Calculated properties

crystal & space group & case & theory & result & observed \\
\hline
Cu$_2$SnTi & I4/mmm & - & DFT-PBEsol & elastic Debye temperature 241.0 K & - \\
GaN$_5$Y$_4$ & Immm & - & AM05 & calculated smallest direct gap 0.841 eV & - \\
InSiTe$_3$ & R-3 & - & rVV10 & elastic constant C44 7.54 GPa; highest zone-centre vibration of the computed cell 449.7 cm⁻¹; Poisson's ratio (Hill average) 0.290 & - \\
2H-copper aluminum dioxide & P6$_3$/mmc & at 12 GPa & DFT-r2SCAN & volume 9.3 Å³ per atom & CuAlO2 (P63/mmc) at ambient pressure: volume 9.99 Å³/atom (diffraction) \\